Computed values

Crystal & Symmetry & Case & Functional & Result & experimental value \\
\hline
WPtRh & I4mm & - & r²SCAN+rVV10 & density of states N(E) averaged over approximately EF ± 0.2 eV 0.689 states/eV per atom; Fermi velocity averaged over the Fermi surface 5.403 10⁵ m/s; isotropically averaged Drude plasma energy 6.670 eV; Drude ħω_p (ab-plane component) 7.757 eV; mean ρ0 × λ over crystal directions 7.065 10⁻¹⁶ Ω m²; resistivity–mean free path product in the basal plane 5.375 10⁻¹⁶ Ω m² & - \\
Cu2NiPt & P4/mmm & - & EAM (force field) & bulk elastic modulus 180 GPa & - \\
GaAl4N3As2 & R3m & - & r2SCAN meta-GGA & lowest optical phonon frequency at Γ (imaginary shown as negative) 29.25 cm⁻¹ & - \\
Mg2NiAg & Fm-3m & - & r2SCAN meta-GGA & elastic stiffness coefficient c44 59.65 GPa; Poisson's ratio νH in the Hill approximation 0.322; longitudinal sound speed in the polycrystalline material 4.775 km s⁻¹; shear sound speed (polycrystalline) 2.446 km s⁻¹; elastic Debye temperature θD 325.0 K & - \\
PtCuAl2 & Fm-3m & - & DFT-LDA & formation enthalpy -0.66 eV/atom & - \\
pyrite-type tin dioxide & Pa-3 & +1% uniaxial deformation along [111] & DFT (PBEsol) & computed Eg^dir 0.855 eV & unstrained SnO2 (rutile, P42/mnm): band gap = 3.8 eV (powder, UV-vis-NIR diffuse reflectance) \\
TaGeSi & I4mm & - & DFT (PBEsol) & formation enthalpy -0.37 eV/atom & - \\
Hg3SSe2 & Cc & - & PET-MAD-S 1.6 (machine-learned potential) & V/N 28.5 A^3/atom & - \\